Compound & Space group & System & observed & Method & Remark & ω$_{max}$(Γ) [cm-1] \\
\hline
InGaSSe & P-6m2 & +1.5% biaxial strain in the (0001) plane, other dimensions held & - & PET-OMAD-S+D3(BJ) (machine-learned potential) & without LO-TO splitting & 314 \\
ordered Zn$_{0.5}$Hg$_{0.5}$S & P3m1, trigonal & fixed CdHgS$_2$ cell & - & PBE & without LO-TO splitting & 258 \\
corundum-type diindium trioxide & R-3c, rhombohedral & under biaxial strain of +3.6% in the (0001) plane & unstrained In2O3 (R-3c): highest zone-centre phonon 590.3 cm⁻¹ (powder, room-temperature Raman scattering) & PBE & without LO-TO splitting & 523 \\
CaCd$_2$Sb$_2$ & P-3m1, trigonal & - & - & PBEsol+D3(BJ) & without LO-TO splitting & 180 \\
Li$_2$InBiS$_4$ & C2/m, monoclinic & - & - & PET-MAD-S 1.6+D3(BJ) (machine-learned potential) & without LO-TO splitting & 293 \\
ordered Ge$_{0.75}$Si$_{0.25}$ & P3m1, trigonal & -0.5% uniaxial strain parallel to [0001] & - & GFN1-xTB (tight binding) & without LO-TO splitting & 325 \\
Rb$_2$TaCl$_6$ & Fm-3m, cubic & - & - & PBE & without LO-TO splitting & 328 \\
Si5C4Ge & R3m & - & - & GFN1-xTB (tight binding) & without LO-TO splitting & 774 \\